Within HSE06, a (001) slab of Hf5 Ru6 Sn1 [Immm] (t_film = 20.4 Å) is found to have a theoretical energy gap of 0.00 eV.
Within r2SCAN, Co substituting for Cu in AgCu4 [C2/m] (1 in 24) is found to have an a-axis lattice constant of 8.270 Å, a cell length b of 3.693 Å, a length of lattice vector c of 5.850 Å, a ⟨d⟩ from the doped site to its 12 NNs of 2.614 Å and a change in average atomic volume of 0.146 %.
orange mercuric iodide [I4_1/amd] was studied in r2SCAN+D3(BJ), where its mh* (harmonic average over directions) equals 0.572 m0. Experiment gives HgI2 (phase not stated) a hole mass of 1.55 m_e (along c, polaron mass, at 5 K or lower, cyclotron resonance).
A neutral vacant oxygen site (site 4 of 4) in ordered Hf0.5Ti0.5SiO4 [P3] (36-atom supercell) was studied in r2SCAN, where its theoretical max. energy gap near EF equals 2.957 eV and its theoretical E_gap (HOMO-LUMO) equals 2.957 eV.
Within OFR2, antimony-site lead (4-fold site) in ordered BaCu2As0.5Sb1.5 [C222] (site fraction 1/9) (remark: doubtful: it includes the strain energy of another functional's geometry) is found to have a substitutional energy of 0.52 eV.
Ba1 Cu1 Ge3 [I4mm] was studied in PET-OMat-S (machine-learned potential), where its lowest ω_opt(Γ) (< 0 if imaginary) equals 90.44 cm-1.
Antimony-site tin in antimony telluride [Fdd2] (site fraction 1/12) was studied in HSE06, where its theoretical max. energy gap near EF equals 0.306 eV and its theoretical E_gap (HOMO-LUMO) equals 0.000 eV. Measurements on undoped Sb2Te3 (layered quintuple-layer structure, R-3m) find a band gap of 0.2 eV (scanning tunneling spectroscopy).
ordered KCaP0.5As0.5 [P4mm] was studied in r2SCAN, where its a-axis lattice constant equals 5.057 Å and its length of lattice vector c equals 7.578 Å.
Within PBEsol+U, Cs1 Sb2 Tl1 Zn2 [P-3m1] is found to have an effective mass of electrons of 0.04 m0.
A neutral Sb vacancy in KSb4F13 [I-4] (36-atom cell) was studied in r2SCAN, where its total spin moment ms of the cell equals 1 μB and its max. atomic spin moment ms equals 0.174 μB.
Within HSE06, a neutral vacant titanium site in Ga1 Mg2 Ti1 [P4/mmm] (32-atom supercell) is found to have an electronic density of states near the Fermi level (within about 0.4 eV) of 0.405 states/eV per atom.
Within HSE06, Cd substituting for In in InAl5P3Sb3 [P3m1] (1 in 4) (remark: doubtful: it includes the strain energy of another functional's geometry) is found to have a substitutional energy of 0.10 eV.
Within PBEsol, Ru substituting for Rh (next to 4 Ir and 8 Rh) in IrRh6Zn [P4/mmm] (1 in 24) is found to have an electronic density of states near the Fermi level (within about 0.4 eV) of 1.044 states/eV per atom.
Ag6 Sn1 Zn6 [C2/m] was studied in r2SCAN, where its electronic density of states near the Fermi level (within about 0.4 eV) equals 0.254 states/eV per atom.
Within r2SCAN+SOC, Nb1 P2 Si2 W1 [P4mm] is found to have an electronic density of states near the Fermi level (within about 0.4 eV) of 0.284 states/eV per atom.
Within PBEsol, antimony-site bismuth (4-fold site) in Ba1 Pd1 Sb2 Zn1 [Cmme] (site fraction 1/12) is found to have a substitutional energy of 0.36 eV.
Within PET-OMAD-S (machine-learned potential), Nb3WMo6 [P21/m] is found to have a lowest ω_opt(Γ) (< 0 if imaginary) of 105.4 cm-1.
Within PBEsol, a neutral vacant silver site (site 1 of 2) in Ag2 Al1 Mn1 S4 [I-4] (32-atom supercell) (remark: doubtful: the average over energy may be far from the value at the Fermi level itself, and can even change the other way) is found to have an electronic density of states near the Fermi level (within about 0.4 eV) of 0.354 states/eV per atom.
The (100) surface of MgNiSn2 [Cmmm] (6.9 Å film) was studied in r2SCAN (remark: doubtful), where its electronic density of states near the Fermi level (within about 0.2 eV) equals 0.617 states/eV per atom.
Within HSE06, a (10-10) slab of As2 Ga1 Y6 [P-62m] (t_film = 13.6 Å) is found to have an E_vac − EF of 2.88 eV.
Within DD-r2SCANH, Br4 In1 K2 Na1 [P2/m] is found to have a theoretical max. energy gap near EF of 4.948 eV and a theoretical E_gap (HOMO-LUMO) of 4.948 eV.
Within HISS+SOC, the (100) surface of Bi2O2Se [C2/c] (4.1 Å film) is found to have a theoretical energy gap of 2.64 eV.
ZrSnPtS6 [Cm] was studied in r2SCANh, where its theoretical energy gap equals 1.92 eV.
Within r2SCAN, cadmium-site titanium in wurtzite cadmium sulfide (5.56% Ti substitution) is found to have an a-axis lattice constant of 4.160 Å, a length of lattice vector c of 6.762 Å and a change in average atomic volume of -0.238 %.